Compound	Symmetry	System	experiment	Functional	Remark	Result
GaSc₂N₃	P-3m1, No. 164	-1% biaxial strain in the (0001) plane	-	rVV10	-	theoretical smallest direct gap 1.878 eV
TiAl3-type Pt₃V	-	-	formation enthalpy -110 kJ/mol, or -0.284 eV/atom (direct synthesis calorimetry at 1473 K)	MACE-MPA-0 (machine-learned potential)	-	formation energy -0.46 eV/atom
Al₇InAs₅Sb₃	R3m, No. 160	-	-	r2SCAN meta-GGA	-	lattice constant a 4.185 Å; lattice constant c 82.10 Å; density 4.175 g/cm³; mean distance to the nearest neighbour 2.506 Å
In₃VO₄Cl₄	Fmm2, No. 42	-	-	rVV10	-	bulk modulus 39 GPa
HfScN	P-6m2, No. 187	-	-	rMS-RPBEl	-	density of states within about 0.2 eV of the Fermi level 0.387 states/eV per atom
NiIrMnTa	Pmmm, No. 47	-	-	r2SCAN meta-GGA	without LO-TO splitting	highest zone-center phonon frequency 270 cm-1
WMo₃N₄	P-6m2, No. 187	-1.6% uniaxial strain along [11-20]	-	MGGAC	-	density of states within about 0.2 eV of the Fermi level 0.499 states/eV per atom
In₂MgSiO₆	R-3, No. 148	-	-	HSE06 hybrid DFT	-	theoretical band gap 3.84 eV